| Formula | Space group | System | Functional | V/N [A^3/atom] | expt. |
|---|---|---|---|---|---|
| Tl3PtI | Pm-3m, no. 221 | - | r2SCAN+rVV10 | 30.6 | - |
| Ni2HfSc | Fm-3m, no. 225 | - | DFT-r2SCAN | 15.7 | - |
| InRu2U | Pa-3, no. 205 | - | DFT-PBE | 19.8 | - |
| Pt4Y3Si4 | Immm, no. 71 | - | DFT-r2SCAN | 18.5 | - |
| BaB2Se4 | Cc, no. 9 | - | DFT-PBE | 25.6 | - |
| PdKRbI6 | F-43m, no. 216 | - | HSEsol | 38.0 | - |
| Be3PbO4 | P-62c, no. 190 | - | DFT-PBE | 10.6 | - |
| Th3P4-type Pa3As4 | - | spin polarisation off | DFT-r2SCAN | 22.4 | - |
| B2 RuV | - | - | DFT-PBE | 13.6 | volume 13.50 Å³/atom (diffraction) |
| MoNbSr2O6 | P21/c, no. 14 | - | DFT-r2SCAN | 13.0 | - |
| Cu3Ac4TeO12 | P-1, no. 2 | - | DFT-r2SCAN | 13.2 | - |
| BiNi2Mn2As | I-42d, no. 122 | - | DFT-r2SCAN | 16.6 | - |
| OsLi3O4 | I4/mmm, no. 139 | - | DFT-r2SCAN | 8.5 | - |
| FeZnCs2O4 | I-4, no. 82 | - | r2SCAN+rVV10 | 17.5 | - |
| PbSe | P4/nmm | - | r2SCAN+rVV10 | 28.3 | PbSe (Fm-3m): volume 28.67 Å³/atom (298 K, diffraction) |
| ZrNa2F6 | Fddd, no. 70 | - | DFT-r2SCAN | 13.7 | ZrNa2F6 (P21/c): volume 13.34 Å³/atom (diffraction) |